vdW-DF3-opt2 run on rutile GeO2 finished: volume = 10 Å³ per atom [experiment: volume 9.23 Å³/atom (diffraction)]